Computed values

formula, symmetry, case, experiment, functional, remark, result
post-perovskite magnesium metasilicate, -, -, -, r2SCAN meta-GGA, -, me* 0.39 m0
Mg2AuInS4, I-42m, +1% biaxial strain in the (001) plane, -, PBE0-1/3, -, calculated E_gap 3.44 eV
cobalt digermanide, "C2/m, no. 12", -, -, optB86b-vdW, -, mean density of states in a window of roughly ±0.2 eV centred on EF 0.469 states/eV per atom
Cd₄HfSiO₈, "P2/m, no. 10", -, -, HSE06 hybrid DFT, -, density 7.741 g/cc; mean nearest-neighbour (NN) spacing 2.034 Å; unit cell dimension a 5.514 Å; b 3.087 Å; c 9.900 Å; cell angle beta (conventional cell) 93.37 deg
PtRhNiAl₃, "I4/mmm, no. 139", -, -, HSE06 hybrid DFT, -, calculated E_gap 0.00 eV
KAlSe2, I-42d, -, -, DFT (PBEsol), -, bulk modulus B 27 GPa
TaW3S5Se3, Cm, +1% biaxial strain in the (100) plane, -, r2SCAN+D3(BJ), -, mean atomic volume 19.6 A^3/atom
NbSi₅C₆, "P4̄m2, no. 115", -, -, DFT-LDA, -, mean density of states in a window of roughly ±0.4 eV centred on EF 0.243 states/eV per atom
Lu2SnSe, R-3m, -, -, HSE06 hybrid DFT, -, bulk modulus B 58 GPa
HfPd2Cu, P4/mmm, -, -, HSE12s, -, calculated E_gap 0.00 eV
dry ice (carbon dioxide), -, at a pressure of 0.5 GPa, -, HSEsol, -, calculated E_gap 8.55 eV
beta-NaFeO2-type zinc germanium nitride, -, -1% strain applied along the [001] axis, unstrained ZnGeN2 (Pna21): volume 11.40 Å³/atom (diffraction), r2SCAN meta-GGA, -, mean atomic volume 11.3 A^3/atom
Fe₇Pd₉, "I4/mmm, no. 139", "biaxial ε∥ = +1%, (110) plane", -, DFT (PBEsol), not the ground state, mean density of states in a window of roughly ±0.4 eV centred on EF 1.526 states/eV per atom; spin polarization near the Fermi level -13.20 %; maximum spin magnetic moment on a single atom 2.988 μ_B; strain energy 2.766 meV/atom; average in-plane stress (tensile positive) 3.019 GPa
vanadium monoxide, "F4̄3m, no. 216", -, -, DFT (PBEsol), not the ground state; doubtful, E − E(R3̄m) 113.1 meV/atom
PbSn2HgS4, P2/m, -, -, DFT (PBEsol), -, E_f -0.37 eV atom⁻¹
Hf₂RuPdAs₂, "I4̄2d, no. 122", -, -, PET-MAD-S 1.6 (machine-learned potential), -, Voigt–Reuss–Hill shear modulus 39.90 GPa; Hill-averaged Young's modulus 110.9 GPa; elastic constant C11 195.9 GPa; elastic constant C12 153.9 GPa; elastic constant C13 149.2 GPa; elastic constant C33 206.5 GPa
MgTl₂CdF₆, "P4/mmm, no. 123", at a pressure of 3 GPa, -, PET-MAD-S 1.6 (machine-learned potential), -, mean atomic volume 14.8 A^3/atom
USbBi, P4/nmm, -, -, DFT (PBEsol), -, unit cell dimension a 4.353 Å; c 8.638 Å; density 11.54 g/cc; mean nearest-neighbour (NN) spacing 3.067 Å; shortest Sb–neighbor distance in the first coordination shell 3.061 Å; maximum first-shell bond length around antimony 3.118 Å
AuIn2, Fm-3m, -1.5% biaxial strain in the (110) plane, -, HISS+SOC, doubtful, strain energy 3.100 meV/atom
TiV₂W, "Immm, no. 71", -, -, HSE06 hybrid DFT, -, mean density of states in a window of roughly ±0.2 eV centred on EF 0.958 states/eV per atom; average electron speed at the Fermi level 3.956 10⁵ m/s
TaW₃Cu₂, "Cmmm, no. 65", -, -, HSE06 hybrid DFT, -, bulk modulus B 221 GPa
AgRuNi2C, P4/mmm, on the lattice of MgRuNi2C, -, HSE06 hybrid DFT, -, mean density of states in a window of roughly ±0.2 eV centred on EF 0.340 states/eV per atom; spin polarization near the Fermi level -35.54 %; maximum spin magnetic moment on a single atom 0.562 μ_B
In₄AlP₂Sb₃, "C2, no. 5", shear strain of +3.6% between the [001] and [010] directions, -, DFT (PBEsol), -, strain energy 4.105 meV/atom; shearing stress 1.254 GPa
Sc5Sb4S, I4/m, -, -, HSEsol, -, mean density of states in a window of roughly ±0.2 eV centred on EF 0.209 states/eV per atom